Ge₂Sb₂Te₅ [P3m1]; r²SCAN+D4; energy of formation: -0.08 eV/atom; vs expt.: Ge2Sb2Te5 (layered tetradymite-like, P-3m1): formation enthalpy = -96.16 kJ/mol (298 K, silver-saturated, extrapolated from 455-505 K, EMF of galvanic cells)
K3Mn5Al2TiO16 [P-1]; HSE06 hybrid DFT; calculated least direct gap: 2.08 eV
Mo4Ni3Si5 [Amm2], (311) surface, no spin; r2SCAN meta-GGA; surface energy: 1.96 J/m2
Cs2SnI4Cl2 [I4/mmm]; the RPA on the volume (on r²SCAN's orbitals); volume by the RPA: 39.60 Å³ per atom
MgFeGe [Pnnm]; r2SCAN meta-GGA; largest atomic moment: 2.67 μB; magnetisation: 0.00 T; size of the spin polarisation at Fermi level: 0.00 %; lead of parallel spins over the best other order: -79.8 meV per magnetic atom
TiCo₃ [I4/mmm], compare: mixture; DFT (PBEsol); volume in PBEsol: 11.31 Å³ per atom; formation energy in PBEsol: -0.212 eV per atom; largest moment on an atom in PBEsol: 1.19 μB; vs expt.: TiCo3 (Pm-3m): volume = 11.38 Å³/atom (diffraction)
Mo₅Se₈ [R3m]; r²SCAN+rVV10 (remark: the magnetic order is undecided); net moment: 0.05 μB/atom
MnFeF₆ [C2/c]; r²SCAN+U; largest atomic moment: 4.07 μB; lead of parallel spins over the best other order: -52.3 meV per magnetic atom
CuGa₂Si₂N₅ [P1]; r2SCAN meta-GGA; density: 5.29 g/cm³; energy above competing phases: 88 meV/atom; cohesive energy: 5.06 eV/atom
LiBa₄AlMo₂O₁₂ [Fd3̄m]; r2SCAN meta-GGA; volume: 12.9 Å³/atom
Zr4VFe6Al [P-3m1]; DFT (PBEsol); energy of formation: -0.33 eV/atom
Ba2YbF6 [Cmce]; r2SCAN meta-GGA; density: 5.78 g/cm³; energy above competing phases: 69 meV/atom; cohesive energy: 5.33 eV/atom
Pb₅SnO₈ [P2/m], light: 450, lifetime: 1, gap: HSE06, bands: semilocal; AMSET (on r²SCAN's bands); mobility of electrons in the cell: 33.4 cm²/(V s); mobility of holes in the cell: 6.2 cm²/(V s)
InMoN₂ [P4₂/mmc]; r2SCAN meta-GGA; density: 6.12 g/cm³; energy above competing phases: 341 meV/atom; cohesive energy: 4.43 eV/atom; states at Fermi level: 0.41 per eV per atom
YCrNbO6 [Pmn21]; r²SCAN+U (remark: the magnetic order is undecided); net moment: 0.22 μB/atom
Ni₃SiH [Pm3̄m]; r2SCAN meta-GGA; energy of formation: -0.30 eV/atom